Simulation summary

Task: estimate the DD-r2SCANH with spin-orbit coupling result for PtC₈S₄F₁₂ (#14).
Answer: computed electronic band gap 2.60 eV

Q: What does an optimally tuned hybrid with spin-orbit coupling give for Cu₂GaBS₄ (#82)?
A: The computed electronic band gap is 3.28 eV.

Task: estimate the HSE06 result for Cd₃BeO₄ (#31).
Answer: computed electronic band gap 1.85 eV

Q: What does HSE06 give for AgCuHgSnTe4 (I-4)?
A: The computed electronic band gap is 0.29 eV.

Task: estimate the HSE06 result for Li₂GeTe₃ (#12).
Answer: computed electronic band gap 0.00 eV

Task: estimate the HSE06 result for Sb₂Se₂S (#62).
Answer: computed electronic band gap 1.60 eV
As measured, Sb2Se2S (alloy, Pnma) has a band gap of 1.25 eV (nanostructure, optical absorption).

Q: What does vdW-DF3-opt2 give for CsSbCl4 (P2/c)?
A: The computed electronic band gap is 3.27 eV.

Task: estimate the r2SCAN result for MgCdTeSe (#160).
Answer: computed electronic band gap 1.53 eV